DFT results

crystal, space group, system, theory, remark, result, observed
BiSbSe3, Cm, -, MS1, doubtful: it includes the strain energy of another functional's geometry, formation energy from the elements -0.24 eV atom⁻¹, -
MgBeZn2S4, I-42m, -, PBEsol, -, electron band mass 0.24 m0, -
CuV3O8, C2/m, "(010) biaxial strain, ε = +1%", PBEsol, -, electronic DOS in a window of about ±0.4 eV centered on the Fermi energy 0.352 states/eV per atom; largest on-site spin moment 0.156 μ_B, -
Al3B3N3SbP2, P31m, "(0001) biaxial strain, ε = -0.75%", HSE06, -, computed minimum direct band gap 1.357 eV; median ħω of optical transitions 6.741 eV; energy difference ΔE with respect to the unstrained lattice 1.886 meV/atom; average in-plane stress (σxx + σyy)/2 (tensile > 0) -3.268 GPa, -
Zr4TiVN6, Amm2, -, PET-OMat-S (machine-learned potential), without LO-TO splitting, maximum zone-center phonon frequency (no LO-TO splitting) 669 cm⁻¹, -
Rh2Ag, P-3m1, with the lattice vectors of Rh2Pd, MGGAC, -, electronic DOS in a window of about ±0.2 eV centered on the Fermi energy 1.042 states/eV per atom; Fermi-surface average of vF 4.020 10⁵ m/s, -
MoPtSe2Te2, P-3m1, -, rVV10, -, shear modulus (VRH average) 22.81 GPa; VRH-averaged elastic modulus E 57.78 GPa; C11 118.2 GPa; C12 32.06 GPa; C13 30.39 GPa; C33 32.08 GPa, -
Ti3ZrBi2P2, P-6m2, -, PBEsol, -, volume per atom 19.0 Å³/atom, -
Hg3BeS4, R3m, -, r²SCAN, -, electron band mass 0.07 m0, -
La2MoO6, I-42m, at 12 GPa, PBEsol, doubtful, electron band mass 1.08 m0, -
Bi4Se3Te3, R3m, -, GFN1-xTB (tight binding), -, volume per atom 27.7 Å³/atom, -
Ru12Al2In, I4/m, -, PET-OMat-S (machine-learned potential), -, B0 227 GPa, -
Zr2TaS5Te, Cm, -, HSE06+D3(BJ), doubtful, electronic DOS in a window of about ±0.2 eV centered on the Fermi energy 0.294 states/eV per atom, -
VHfS4, I-4, ferromagnetic (110) planes stacked antiferromagnetically, r²SCAN, doubtful: it includes the strain energy of another functional's geometry, energy relative to the ferromagnetically initialized configuration 11.07 meV per V atom, -
MgTaPt6, P4/mmm, -, HSE06, -, formation energy from the elements -0.87 eV atom⁻¹, -
SrCd2Au2Al2, R-3m, -, PET-OMat-S (machine-learned potential), -, shear modulus (VRH average) 20.88 GPa; VRH-averaged elastic modulus E 55.72 GPa; C11 101.7 GPa; C12 61.73 GPa; C13 36.74 GPa; C33 61.81 GPa, -
B1 indium mononitride, -, -, r²SCAN, -, volume per atom 12.6 Å³/atom, InN (P63mc): volume = 15.39 Å³/atom (diffraction)
scheelite gadolinium orthotantalate, -, -, PBEsol, -, volume per atom 12.5 Å³/atom, GdTaO4 (P2/c): volume = 12.61 Å³/atom (diffraction)
Ti15Al6Bi2As, Fmmm, -, HSE06, -, computed Eg 0.00 eV, -
Au2CuSb4, R-3m, -, r2SCAN+rVV10, -, electronic DOS in a window of about ±0.2 eV centered on the Fermi energy 0.405 states/eV per atom, -
Sn3HfO8, C222, -, r²SCAN, -, formation energy from the elements -2.27 eV atom⁻¹, -
Ca5Ga2N4, Cmce, -, PBEsol, -, computed Eg 0.00 eV, -
NbNiSi3, Cmmm, +1.6% [001] uniaxial strain, r2SCAN+rVV10, -, electronic DOS in a window of about ±0.2 eV centered on the Fermi energy 0.460 states/eV per atom; energy difference ΔE with respect to the unstrained lattice 2.327 meV/atom; tension-positive uniaxial stress 3.303 GPa, -
CuGaTeS, Cc, +1% biaxial strain in the (001) plane, HSE06, -, computed Eg 1.66 eV, -